Calculations on N substituting for O (1-fold site) in alpha-V2O5 [Pmmn] (5% N) with PBE+D3(BJ) yield a calculated maximum gap around the Fermi energy of 0.552 eV and a calculated highest occupied to lowest unoccupied eigenvalue gap of 0.279 eV. When undoped V2O5 (Pmmn) is measured, the optical gap is 2.31 eV (powder, diffuse reflectance).

Calculations on the (010) surface plane of tin silicide (SnSi5) [Imm2] (17.8-Å-thick slab passivated with hydrogen) with PBE yield a calculated band gap of 0.53 eV.

With PBE, we obtain for magnesium cadmium zinc oxide (Mg2CdZn3O6) [C2] a cell volume per atom of 12.9 Å3/atom.

Calculations on carbon substituting for nitrogen in molybdenum nitride (MoN) [P63/mmc] (1 out of 16) with r²SCAN yield a substitution energy of 0.34 eV.

With PW91, we obtain for Cu a D(E) averaged from about 0.2 eV below to about 0.2 eV above EF of 0.296 states/eV per atom and an average vF of 11.00 10⁵ m/s.

With LDA, we obtain for Li2RhPtGa4 intermetallic [R-3m] a D(E) averaged from about 0.4 eV below to about 0.4 eV above EF of 0.329 states/eV per atom.

Calculations on an A-type Sc2O3(0001) slab (5.6 Å slab) with r²SCAN yield an ionisation energy of 7.41 eV.

Calculations on an ordered GaAs0.5Sb0.5(11-20) slab [P3m1] (8.5 Å slab) with MACE-MPA-0 (machine-learned potential) yield a specific surface energy of 0.38 J m-2.

With revPBE, we obtain for bismuth substituting for osmium in barium lithium osmium oxide (Ba2LiOsO6) [Fm-3m] (1 out of 4) (remark: doubtful) a D(E) averaged from about 0.4 eV below to about 0.4 eV above EF of 0.164 states/eV per atom.

With HSE06@PBE, we obtain for yttrium aluminum oxide (YAlO3) [R32] a calculated band gap of 6.04 eV.

With r²SCAN, we obtain for an ordered Si0.5Ge0.5(11-20) slab [P-6m2] (7.8-Å-thick slab passivated with hydrogen) an E_surf with the bulk solid and H2 molecules as reference states of 0.240 J m-2.

Calculations on an ordered Si0.5Ge0.5O2(100) slab [P-421m] (4.4 Å slab) with HSE06@PBE yield an electron affinity of 3.62 eV.

With r²SCAN, we obtain for TiV4Si3 [I4/mcm] (remark: doubtful: it includes the strain energy of another functional's geometry) a formation energy per atom of -0.59 eV/atom.

With PBE, we obtain for the (010) surface plane of barium cobalt manganese germanide (BaCoMnGe2) [Fdd2] (5.3 Å slab) a largest local magnetic moment (spin contribution) of 3.400 μB.

Calculations on a C7Si(11-20) slab [P3m1] (6.6 Å slab) with PBEsol yield a calculated band gap of 0.00 eV.

With LDA, we obtain for a neutral Co vacancy in inverse Heusler Mn2CoSi [F-43m] (32-atom cell) a D(E) averaged from about 0.4 eV below to about 0.4 eV above EF of 0.761 states/eV per atom, a total magnetic moment per cell of 21.12 μB and a largest local magnetic moment (spin contribution) of 2.417 μB.

With HSE06, we obtain for a Si3Ge2Sn(11-20) slab [P3m1] (6.0-Å-thick slab passivated with hydrogen) a calculated Eg (direct) of 2.120 eV.

With PET-OMAD-S (machine-learned potential), we obtain for Ti4Ta2NbMoC8 [Pm] a shear sound speed (polycrystalline) of 4.343 km s⁻¹ and a Debye temperature (elastic) of 659.1 K.

Calculations on a 2D sheet of titanium sulfide (TiS2) [P-3m1] (3L) with RPBE yield a calculated band gap of 0.00 eV. In the lab, TiS2 (P-3m1) shows a band gap of 1.0 eV (film, 1 layer, ARPES).

With PBE, we obtain for magnesium nickel oxide (MgNi2O4) [I41/a] a net magnetic moment μ of 0.29 μB per atom.

Calculations on ZrPtS2Te2 [Pm] with PET-MAD-S 1.6 (machine-learned potential) (remark: doubtful: it includes the strain energy of another functional's geometry) yield a formation energy per atom of -0.86 eV/atom.

Calculations on magnesium substituting for aluminum in indium aluminum oxide (InAlO3) [P63/mmc] (1 out of 6) with AM05 (remark: doubtful: it includes the strain energy of another functional's geometry) yield a substitution energy of 2.54 eV.

With PBE, we obtain for a neutral magnesium antisite on the gallium site in magnesium scandium gallium oxide (MgScGaO4) [R3m] (supercell size: 28 atoms) an avg. 1NN radial relaxation around the defect (+ outward, − inward) of 0.063 Å and a displacement d_max of the most displaced host atom of 0.120 Å.

Calculations on an ordered In0.8Al0.2As(100) slab [I-4m2] (8.5 Å slab) with r²SCAN yield an electron affinity of 3.89 eV.

Calculations on Hg2ZnCdTe4 [I-42m] with SevenNet-l3i5 (machine-learned potential) yield a cell volume per atom of 34.8 Å3/atom.

Calculations on an ordered Hg0.5Zn0.5S(11-20) slab [P3m1] (3.9 Å slab) with PBE (remark: doubtful: it includes the strain energy of another functional's geometry) yield a specific surface energy of 0.14 J m-2.

Calculations on carbon substituting for phosphorus (site 4 of 5) in B6P5As [Cm] (1 out of 15) with r²SCAN yield a calculated maximum gap around the Fermi energy of 1.290 eV and a calculated highest occupied to lowest unoccupied eigenvalue gap of 0.000 eV.

Calculations on a 2D sheet of monoclinic InSe [C2/m] (2L) with r²SCAN yield an ionisation energy of 5.65 eV.

Calculations on an ordered In0.5Ga0.5N(11-20) slab [P3m1] (10.1 Å slab) with HSE06@PBE yield an ionisation energy of 6.07 eV.

Calculations on a 2D sheet of HfSSe with PBEsol yield an ionisation energy of 5.68 eV.

Calculations on the (11-20) surface of delafossite CuInO2 [R-3m] (6.6 Å film) with revPBE yield an ionisation energy of 4.41 eV.

With PBEsol, we obtain for cadmium oxide (CdO) [Fm-3m] a cell volume per atom of 13.0 Å3/atom. When it is measured, the volume is 12.94 Å³/atom (diffraction).